RPBE run on rhombohedral Cs₆OCl₄ (R3̄c, no. 167), +1.6% uniaxial strain parallel to [112̄0] finished: computed band gap = 2.51 eV
r2SCAN+D3(BJ) run on monoclinic MoWS₂Se₂ (Cm, no. 8), shear strain of +3.6% between the [010] and [001] directions finished: computed smallest direct gap = 1.622 eV [measured: MoWS2Se2 (alloy, P63/mmc): optical gap 1.74 eV (nanostructure, UV-Vis absorbance)]
PET-MAD-S 1.6 (machine-learned potential) run on trigonal Cd₂BaSb₂ (P3̄m1, no. 164), in the BaCd₂As₂ lattice finished: shear modulus (Hill average) = 19.83 GPa, Young's modulus (Hill average) = 54.87 GPa, elastic constant C11 = 124.0 GPa, elastic constant C12 = 62.85 GPa, elastic constant C13 = 59.35 GPa, elastic constant C33 = 101.1 GPa
GGA-PBE run on GaAsSe₂Te, two-dimensional crystal, in the ScAsSe₂Te lattice (remark: doubtful) finished: ionization potential = 5.61 eV
GGA-PBE run on rock-salt InN (Fm3̄m, no. 225) finished: volume = 13.3 Å³/atom [measured: InN (P63mc): volume 15.39 Å³/atom (diffraction)]
LDA run on hexagonal Nb₂CPb (P6₃/mmc, no. 194) (remark: doubtful: it includes the strain energy of another functional's geometry) finished: formation energy = -0.36 eV/atom
PET-MAD-S 1.6+D3(BJ) (machine-learned potential) run on hexagonal ordered GaTe₀.₅Se₀.₅ (P6̄m2, no. 187), ordered P6̄m2 structure with 35% unlike-atom pairs finished: formation energy = -0.54 eV/atom
GGA-PBEsol run on NaHZr2O5 (Cm) finished: computed band gap = 2.83 eV
PBE+U run on monoclinic VLiOF₃ (P2₁, no. 4) finished: formation energy = -3.00 eV/atom
GGA-PBE run on tetragonal Fe₄Ta₅P₄ (I4/m, no. 87) finished: lattice constant a = 9.873 Å, lattice constant c = 3.535 Å
PET-OMat-S+D3(BJ) (machine-learned potential) run on Al4Se3S (P3m1) finished: elastic constant C44 = 5.78 GPa
GGA-PBEsol run on L21 ZnNi₂Ge finished: lattice constant a = 5.728 Å, density = 9.025 g/cm³, mean distance to the nearest neighbour = 2.480 Å
GGA-PBE run on Co2NiSi6 (P-3m1), -3.6% biaxial strain in the (0001) plane finished: density of states within about 0.2 eV of the Fermi level = 0.243 states/eV per atom, energy relative to the unstrained cell = 32.06 meV/atom, mean in-plane stress, positive in tension = -10.06 GPa
PBEsol+D3(BJ) run on GaTe, two-dimensional crystal, +1% in-plane uniaxial strain perpendicular to the shortest lattice vector finished: lowest optical phonon at the zone centre (negative if imaginary) = 40.19 cm⁻¹
PET-MAD-S 1.6 (machine-learned potential) run on MgZn4Se2Te3 (I-4m2) finished: lowest optical phonon at the zone centre (negative if imaginary) = 44.14 cm⁻¹
GGA-PBEsol run on cubic MnS₂ (Fd3̄m, no. 227) finished: spin polarisation near the Fermi level = -10.03 %, largest spin moment on one atom = 2.725 μB [measured: MnS2 (Pa-3): ordered moment 5 μB (for Mn, 4.2 K)]